DFT results

Within DD-r2SCANH, substitutional bromine on the chlorine site in Ac2NOCl (space group P3m1, No. 156) (substitution level 1/9) is found to have a computed widest gap near the Fermi level of 3.490 eV and a computed gap between filled and empty levels of 3.490 eV.

Within vdW-DF-cx, Pb3Ti2SnO9 (space group Pmm2, No. 25) is found to have a computed widest gap near the Fermi level of 1.855 eV and a computed gap between filled and empty levels of 1.855 eV.

Substitutional nickel on the iron site in tavorite FeSO4F (space group C2/c, No. 15) (substitution level 1/4) was studied in r2SCAN+rVV10 (remark: not the ground state), where its computed widest gap near the Fermi level equals 0.952 eV and its computed gap between filled and empty levels equals 0.165 eV.

Within HSE06 hybrid DFT, W substituting for Si in β-Y2Si2O7 (space group C2/m) (1 in 6) is found to have a computed widest gap near the Fermi level of 3.752 eV, a computed gap between filled and empty levels of 2.516 eV, a net spin moment of the cell of 2 μB and a largest spin moment on one atom of 0.927 μB.

Within r2SCAN50, CsAuNH3 (space group C2/c, No. 15) is found to have a computed widest gap near the Fermi level of 2.448 eV and a computed gap between filled and empty levels of 2.448 eV.

Within HSE03, substitutional tantalum on the nickel site in Ba3NiO4 (space group R-3c, No. 167) (substitution level 1/4) is found to have a computed widest gap near the Fermi level of 0.914 eV, a computed gap between filled and empty levels of 0.717 eV, a net spin moment of the cell of 5 μB and a largest spin moment on one atom of 1.530 μB.

A neutral magnesium-on-cadmium antisite (site 1 of 2) in Mg3Cd3Zn2O8 (space group Amm2, No. 38) (calculated in a cell of 32 atoms) was studied in DD-r2SCANH, where its computed widest gap near the Fermi level equals 2.920 eV and its computed gap between filled and empty levels equals 2.920 eV.

Substitutional indium on the arsenic site in GeAs2Te4 (space group R-3m, No. 166) (substitution level 1/8) was studied in HSE06 hybrid DFT, where its computed widest gap near the Fermi level equals 0.387 eV and its computed gap between filled and empty levels equals 0.387 eV.

Substitutional germanium on the phosphorus site (site 1 of 4) in Al8P5Sb3 (space group Amm2, No. 38) (substitution level 1/20) was studied in DFT-LDA, where its computed widest gap near the Fermi level equals 0.634 eV and its computed gap between filled and empty levels equals 0.000 eV.

Be substituting for Ge in GeS2 (space group P42/nmc) (1 in 8) was studied in HSE06+D3(BJ), where its computed widest gap near the Fermi level equals 2.162 eV and its computed gap between filled and empty levels equals 0.000 eV. Measurements on undoped GeS2 (phase not stated) find a band gap of 3.4 eV.

Substitutional zirconium on the zinc site in chalcopyrite ZnSnP2 (substitution level 1/10) was studied in GGA-PBEsol, where its computed widest gap near the Fermi level equals 0.704 eV and its computed gap between filled and empty levels equals 0.000 eV. In experiments on undoped ZnSnP2 (I-42d), the band gap is 1.45 eV (298 K).

Substitutional sulfur on the oxygen site in double perovskite Sr2AlNbO6 (substitution level 1/24) was studied in HSE06 hybrid DFT, where its computed widest gap near the Fermi level equals 3.998 eV and its computed gap between filled and empty levels equals 3.998 eV.

Substitutional molybdenum on the tantalum site in 1:2 ordered perovskite Ba3MgTa2O9 (substitution level 1/6) was studied in HSE06 hybrid DFT, where its computed widest gap near the Fermi level equals 2.110 eV, its computed gap between filled and empty levels equals 1.782 eV and its net spin moment of the cell equals 1 μB.

Substitutional tin on the niobium site in CsNbCl6 (space group R-3m, No. 166) (substitution level 1/4) was studied in PBE0, where its computed widest gap near the Fermi level equals 2.862 eV, its computed gap between filled and empty levels equals 0.993 eV, its net spin moment of the cell equals 1 μB and its largest spin moment on one atom equals 0.115 μB.

Substitutional lanthanum on the barium site in Ba2PbB6O12 (space group R-3, No. 148) (substitution level 1/4) was studied in r2SCAN+rVV10, where its computed widest gap near the Fermi level equals 3.676 eV and its computed gap between filled and empty levels equals 0.000 eV.

Within GW (G0W0@HSE06), thortveitite-type In2Si2O7 is found to have a computed widest gap near the Fermi level of 5.801 eV and a computed gap between filled and empty levels of 5.801 eV.

Within HSE06 hybrid DFT, a neutral arsenic monovacancy in GaAl2P2As (space group Cm, No. 8) (calculated in a cell of 36 atoms) is found to have a computed widest gap near the Fermi level of 1.249 eV and a computed gap between filled and empty levels of 0.000 eV.

Within HSE06 hybrid DFT, Ga3As2Sb (space group P-4m2, No. 115) is found to have a computed widest gap near the Fermi level of 0.792 eV and a computed gap between filled and empty levels of 0.792 eV.

Within TPSS, neutral interstitial hydrogen in ZnAs2 (space group I4122, No. 98) (calculated in a cell of 24 atoms) is found to have a computed widest gap near the Fermi level of 0.400 eV and a computed gap between filled and empty levels of 0.000 eV. In the lab, undoped ZnAs2 (monoclinic, P21/c) shows a band gap of 1.05 eV (exciton optical spectroscopy).

Within r2SCAN+D3(BJ), substitutional cadmium on the aluminum site in AlSnO3 (space group P-31m, No. 162) (substitution level 1/6) is found to have a computed widest gap near the Fermi level of 2.115 eV and a computed gap between filled and empty levels of 0.000 eV.

Substitutional copper on the silver site (site 1 of 2) in Ag2HgBr2I2 (space group C2, No. 5) (substitution level 1/10) was studied in BEEF-vdW, where its computed widest gap near the Fermi level equals 1.042 eV and its computed gap between filled and empty levels equals 1.042 eV.

Sc7NiI12 (space group R-3, No. 148) was studied in HSE06 hybrid DFT (remark: doubtful), where its computed widest gap near the Fermi level equals 1.042 eV.

Hf2ZrS2Se4 (space group P-3m1) was studied in RS-DDH, where its computed widest gap near the Fermi level equals 0.918 eV and its computed gap between filled and empty levels equals 0.918 eV.

Within B3PW91, substitutional chlorine on the fluorine site in CsIF6 (space group R-3, No. 148) (substitution level 1/18) is found to have a computed widest gap near the Fermi level of 5.140 eV and a computed gap between filled and empty levels of 5.140 eV.

Within HSE06 hybrid DFT, substitutional iodine on the sulfur site (next to 2 Cu and 2 Pt) in Pt2CuS4 (space group P-1, No. 2) (substitution level 1/24) is found to have a computed widest gap near the Fermi level of 0.875 eV and a computed gap between filled and empty levels of 0.000 eV.

Substitutional iodine on the tellurium site (site 3 of 7) in W3MoSeTe7 (space group P3m1, No. 156) (substitution level 1/21) was studied in HSE06 hybrid DFT, where its computed widest gap near the Fermi level equals 0.988 eV and its computed gap between filled and empty levels equals 0.000 eV.

MgAg2SnSe4 (space group I-42m, No. 121) was studied in PBEsol+D3, where its computed widest gap near the Fermi level equals 0.335 eV and its computed gap between filled and empty levels equals 0.000 eV.

Within HSE06 hybrid DFT, In3Ga2AlAs6 (space group Pm, No. 6) is found to have a computed widest gap near the Fermi level of 0.703 eV and a computed gap between filled and empty levels of 0.703 eV.

Substitutional bromine on the selenium site (next to 2 Bi and 1 Sb) in BiSbSe2Te (space group P-1, No. 2) (substitution level 1/12) was studied in MS-PBEl, where its computed widest gap near the Fermi level equals 0.659 eV and its computed gap between filled and empty levels equals 0.000 eV. Experiment gives undoped BiSbSe2Te (alloy, R-3m) a band gap of 0.26 eV (5 K, onset of infrared transmittance).

Substitutional niobium on the zinc site in gahnite (ZnAl2O4) (substitution level 1/8) was studied in HSE06 hybrid DFT (remark: doubtful: the moment doesn't fit the electron count, so bands are partly filled on this k-mesh), where its computed widest gap near the Fermi level equals 4.306 eV, its computed gap between filled and empty levels equals 0.000 eV, its net spin moment of the cell equals 2.75 μB and its largest spin moment on one atom equals 1.942 μB.

Substitutional sodium on the molybdenum site (6-fold site) in beta′-MoO3 (substitution level 1/8) was studied in HSE06 hybrid DFT (remark: doubtful: the cell isn't fully relaxed), where its computed widest gap near the Fermi level equals 2.411 eV, its computed gap between filled and empty levels equals 2.411 eV, its net spin moment of the cell equals 3 μB and its largest spin moment on one atom equals 1.440 μB. When undoped MoO3 (α, orthorhombic) is measured, the band gap is 3.0 eV (bulk, approximate value).

Substitutional cadmium on the indium site in Y2ScInN4 (space group Pmm2, No. 25) (substitution level 1/4) was studied in optB88-vdW (remark: doubtful: the moment doesn't fit the electron count, so bands are partly filled on this k-mesh), where its computed widest gap near the Fermi level equals 0.696 eV and its computed gap between filled and empty levels equals 0.000 eV.